First-principles data

- Al4P3Bi (space group I-42m, tetragonal): optB88-vdW volume 23.8 Å³ per atom
- IrCu4Ag (space group P3m1), +1% uniaxial strain along [11-20]: HISS volume 13.4 Å³ per atom
- LuSc3Ru6Ni2 (space group R3m, rhombohedral): DFT (PBEsol) density of states within about 0.4 eV of the Fermi level 0.848 states/eV per atom
- C24H56BiI9N4 (space group P-1): HSE06 hybrid DFT calculated band gap 2.80 eV [observed: optical gap = 1.58 eV (absorption onset)]
- SrMgO2 (space group Cmcm, orthorhombic): RS-DDH calculated band gap 6.33 eV
- OsRuRh8 (space group P2/m, monoclinic), under biaxial strain of -1% in the (100) plane: PET-OMAD-S (machine-learned potential) energy relative to the unstrained cell 5.469 meV/atom, mean in-plane stress, positive in tension -6.596 GPa
- Te2Se (space group R3m, rhombohedral), under biaxial strain of +2.4% in the (0001) plane: rev-vdW-DF2 calculated smallest direct gap 0.575 eV
- NbV2Pb6 (space group C222, orthorhombic): DFT (PBEsol) density of states within about 0.2 eV of the Fermi level 0.735 states/eV per atom, spin polarisation near the Fermi level 15.46 %, largest spin moment on one atom 1.618 μB
- Ru2PdNiSiGe3 (space group Pm, monoclinic): HSE12s density of states within about 0.4 eV of the Fermi level 0.224 states/eV per atom
- Pd7Pb (space group Fm-3m, cubic): GFN1-xTB (tight binding) (remark: without LO-TO splitting) highest zone-center phonon frequency 190 cm⁻¹
- Ti3Fe2Ag (space group P4/mmm): PET-OMat-S (machine-learned potential) formation energy -0.25 eV per atom
- Ca2Cu3Zn (space group R-3m, rhombohedral): DFT (PBEsol) calculated band gap 0.00 eV